Calculated properties

Compound & Symmetry & System & Functional & Remark & Result & experiment \\
\hline
cristobalite-type GeO$_{2}$ & P4$_{1}$2$_{1}$2 & uniaxial strain ε = -1.6% along [110] & PBEsol+D3(BJ) & - & directionally averaged hole effective mass (harmonic mean) 2.436 m_0; strain energy 0.361 meV/atom; uniaxial normal stress (compression negative) -0.331 GPa & - \\
As1 Au2 La1 Sb1 & P4/nmm & cell parameters taken from LaPd$_{2}$SbAs & HSE12s & doubtful & electronic density of states near the Fermi level (within about 0.2 eV) 0.190 states/eV per atom & - \\
B2 Ge1 Nb4 Se1 & P$\bar{6}$m2 & - & MACE-MPA-0 (machine-learned potential) & - & formation enthalpy -0.6 eV atom⁻¹ & - \\
Na1 S4 Sn2 Y1 & P2/m & - & r2SCAN & - & average of the 6 shortest interatomic distances from the Na site 2.866 angstrom & - \\
Bi2 F1 In1 O4 & C2/m & biaxially strained by -0.8% in the (001) plane & HSE06 & - & E$_{onset}$ (α = 10 μm⁻¹) 4.421 eV; 589 nm reflectivity 15.85 %; n(589 nm) 2.323; k (589 nm) 0.000; n(193 nm) 2.443; k (193 nm) 1.431 & - \\
Ag3CuRu2 & Amm2 & - & PBEsol & - & volume per atom 15 Å³ per atom & - \\
Mg1 Ni2 Zr1 & Fm$\bar{3}$m & - & r2SCAN & - & electronic density of states near the Fermi level (within about 0.4 eV) 0.700 states/eV per atom & - \\
Sc3S4 & C2/m & - & PET-OMat-S (machine-learned potential) & - & volume per atom 20 Å³ per atom & - \\
Cl4 K1 O1 Os1 & C2/m & uniaxial strain ε = +1.6% along [010] & rev-vdW-DF2 & - & electronic density of states near the Fermi level (within about 0.2 eV) 0.654 states/eV per atom; degree of spin polarisation around E$_{F}$ -49.32 %; maximum spin magnetic moment on a single atom 0.560 μB; strain energy 3.682 meV/atom; uniaxial normal stress (compression negative) 3.400 GPa & - \\
Cs2 Pd1 Te2 & Immm & - & PBEsol & - & volume per atom 37 Å³ per atom & - \\
Co2 Ni1 Pd1 Ru4 & Amm2 & - & PET-OMat-S (machine-learned potential) & - & bulk modulus 228 GPa & - \\
Co1 Ni1 Si1 & Pnma & pressure: 20 GPa & r2SCAN & - & electronic density of states near the Fermi level (within about 0.4 eV) 0.702 states/eV per atom & - \\
Mn1 O6 Sc2 Ti1 & R3 & - & PET-OMat-S (machine-learned potential) & without LO-TO splitting & highest-frequency Γ mode without LO–TO splitting 645 cm⁻¹ & - \\
Sb2 Sr1 Zr1 & R$\bar{3}$m & - & rVV10 & - & electronic density of states near the Fermi level (within about 0.2 eV) 0.244 states/eV per atom; average electron speed at the Fermi level 5.509 10⁵ m/s & - \\
As5 Ir5 Ta4 & I$\bar{4}$ & - & MACE-MPA-0+D3(BJ) (machine-learned potential) & - & bulk modulus 196 GPa & - \\
Bi2 P2 Ta1 Ti3 & P3m1 & - & SCAN+rVV10 & - & electronic density of states near the Fermi level (within about 0.2 eV) 0.400 states/eV per atom & - \\
Np1 S1 & Fm$\bar{3}$m & - & HSE06 & - & net magnetic moment μ 2.0 Bohr magnetons per atom & - \\
B1 Pb1 Zr2 & R$\bar{3}$m & cell parameters taken from Zr$_{2}$GaB & r2SCAN+rVV10 & doubtful & average electron speed at the Fermi level 5.360 10⁵ m/s & - \\
Ba1 Ni1 O3 & P6$_{3}$mc & - & HSE06 & - & computed lowest direct band-gap energy E$_{dir}$ 3.213 eV & - \\
CF$_{4}$ phase II & - & - & r2SCAN+D3(BJ) & - & effective mass of electrons 0.67 m_0 & - \\
Fe3 Ni5 & R$\bar{3}$m & - & PBEsol & - & cell parameter a 2.468 angstrom; lattice parameter c 48.57 angstrom; mass per unit volume 8.966 g/cm^3; mean NN distance 2.464 angstrom; d$_{min}$(Ni–first shell) 2.462 angstrom; distance from Ni to its farthest first-shell neighbor 2.487 angstrom & - \\
rutile VO$_{2}$ & - & - & BEEF-vdW & - & electronic density of states near the Fermi level (within about 0.2 eV) 0.538 states/eV per atom; degree of spin polarisation around E$_{F}$ 99.51 %; maximum spin magnetic moment on a single atom 1.074 μB & - \\
La2 O6 Pd1 Zn1 & R$\bar{3}$ & - & r2SCAN & - & volume per atom 12 Å³ per atom & - \\
Hf1 S6 Sn1 Ti1 & R$\bar{3}$ & - & HSE06+D3 & - & volume per atom 22 Å³ per atom & - \\
MoAu5 & P2/m & +1.6% biaxial strain in the (001) plane, other dimensions held & HISS & - & net magnetic moment μ 0.0 Bohr magnetons per atom & - \\
F3 Ni1 & R$\bar{3}$ & - & HSE12 & - & maximum spin magnetic moment on a single atom 1.584 μB & - \\
Mg1 Pb5 Se2 Te4 & P3m1 & - & rev-vdW-DF2 & - & computed band gap E$_{g}$ 0.8 eV & - \\
Hf1 Pt1 S6 Ti1 & P3m1 & - & r2SCAN+D3(BJ) & - & volume per atom 20 Å³ per atom & - \\
bcc Ag & - & pressure: 5 GPa & r2SCAN & - & volume per atom 17 Å³ per atom & Ag (Fm-3m) at ambient pressure: volume 16.87 Å³/atom (diffraction) \\
CoPd4 & I4/m & spins alternating (101) planes & r2SCAN & - & net magnetic moment μ 0.0 Bohr magnetons per atom & - \\
CdI2-type NiO$_{2}$ & - & shear strain of +2.25% between the [11$\bar{2}$0] and [1$\bar{1}$00] directions & r2SCAN+rVV10 & - & strain energy 2.264 meV/atom; stress in shear 3.372 GPa & - \\
Ag1 Nb1 O4 Zn1 & I$\bar{4}$ & - & LDA & doubtful: it includes the strain energy of another functional's geometry & formation enthalpy -1.9 eV atom⁻¹ & - \\